formula, space group, measured, functional, remark, magnetic moment [μB per atom]
monoclinic ScIn2S4, C2/m, -, r²SCAN, -, 0.00
orthorhombic potassium oxalate, Pbam, -, r²SCAN, -, 0.00
orthorhombic Pd8AuTe2, Pnma, -, r²SCAN, -, 0.00
orthorhombic ferric molybdate, -, -, r2SCAN+U+rVV10, -, 0.00
tetragonal Nd2MgSb4, P-4m2, -, r2SCAN+rVV10, 4f moments left out, 0.00
tetragonal MgHg4Te5, I-4, -, HSE, -, 0.00
trigonal Zr5Te6, P-3m1, -, r²SCAN, -, 0.00
gamma-CoV2O6, P-1, "saturation moment per atom 0.3556 μB (single crystal, in a saturating field, magnetisation)", r2SCAN+U, the magnetic order is undecided, 0.33
monoclinic MnCoSi2, P21, -, r²SCAN, -, 0.51
CsZnAuSe2, Cmme, -, r²SCAN, -, 0.00
IrPt4, R-3m, -, r²SCAN, -, 0.00
CaTeO4, Pbcn, -, HSE, -, 0.00